Calculated properties

We ran DFT (r2SCAN) on Sb incorporated on the Si sublattice (Sb$_{Si}$) in ZnCu$_{2}$SiSe$_{2}$Te$_{2}$ [C2, no. 5] (1 out of 4) and found that its calculated widest gap near the Fermi level is 0.262 eV and its calculated gap between filled and empty levels is 0.000 eV.
When a neutral Nb interstitial in Ag3NbSe2Te2 [Cmm2] (32-atom cell) is calculated with hybrid DFT (HSE06), the calculated widest gap near the Fermi level is 0.945 eV, the calculated gap between filled and empty levels is 0.945 eV, the net spin moment of the cell is 1 μB and the largest spin moment on one atom is 0.678 μB.
We ran DFT (r2SCAN) on Al$_{2}$InNP$_{2}$ [Imm2, no. 44] and found that its calculated widest gap near the Fermi level is 1.300 eV and its calculated gap between filled and empty levels is 1.300 eV.
When As incorporated on the N sublattice (As$_{N}$) (site 2 of 8) in In$_{2}$Zn$_{3}$Ge$_{3}$N$_{8}$ [Pm, no. 6] (1 out of 16) is calculated with GW (G₀W₀@r2SCAN), the calculated widest gap near the Fermi level is 1.065 eV and the calculated gap between filled and empty levels is 1.065 eV.
When Cu2ZnSnS4 [I-4] is calculated with MS1, the calculated widest gap near the Fermi level is 0.404 eV and the calculated gap between filled and empty levels is 0.404 eV.
When Zn incorporated on the Si sublattice (Zn$_{Si}$) (site 2 of 2) in silica [P2$_{1}$2$_{1}$2$_{1}$, no. 19] (1 out of 8) is calculated with DFT-PBEsol, the calculated widest gap near the Fermi level is 5.041 eV and the calculated gap between filled and empty levels is 0.000 eV. Experimentally, undoped SiO2 (P3221) has an optical gap of 9.65 eV (low-loss EELS onset).
We ran DFT-PBEsol on a neutral H interstitial in AgBiW2O8 [I-4] (24-atom cell) (remark: doubtful: the cell isn't fully relaxed) and found that its calculated widest gap near the Fermi level is 2.014 eV and its calculated gap between filled and empty levels is 0.159 eV.
We ran HISS on SnPbMgSe$_{3}$ [P3m1, no. 156] and found that its calculated widest gap near the Fermi level is 0.663 eV and its calculated gap between filled and empty levels is 0.663 eV.
When Pb2CoWO6 [C2/m] is calculated with hybrid DFT (HSE06) (remark: not the ground state), the calculated widest gap near the Fermi level is 2.491 eV, the calculated gap between filled and empty levels is 2.491 eV and the largest spin moment on one atom is 2.716 μB.
We ran DSH on a neutral Cs vacancy (V$_{Cs}$) in Au$_{2}$K$_{3}$CsSb$_{2}$ [Pm, no. 6] (32 atoms/cell) and found that its calculated widest gap near the Fermi level is 1.109 eV, its net spin moment of the cell is 1 μB and its largest spin moment on one atom is 0.098 μB.
When P incorporated on the S sublattice (P$_{S}$) (site 4 of 6) in Sn$_{4}$ZrS$_{6}$Se$_{4}$ [P3m1, no. 156] (1 out of 18) is calculated with HSE06+D3(BJ), the calculated widest gap near the Fermi level is 0.846 eV, the calculated gap between filled and empty levels is 0.846 eV, the net spin moment of the cell is 1 μB and the largest spin moment on one atom is 0.443 μB.
When a neutral H interstitial in Sr2RuRhO6 [R-3] (30-atom cell) is calculated with hybrid DFT (HSE06), the calculated widest gap near the Fermi level is 0.978 eV, the calculated gap between filled and empty levels is 0.978 eV, the net spin moment of the cell is 8 μB and the largest spin moment on one atom is 2.020 μB.